Calculated properties

PBE gives rock-salt BaSe (Fm-3m) (at 1 GPa) a volume per atom of 36.1 Å^3/atom. Experimentally, BaSe (Fm-3m) at ambient pressure has a volume of 35.94 Å³/atom (diffraction).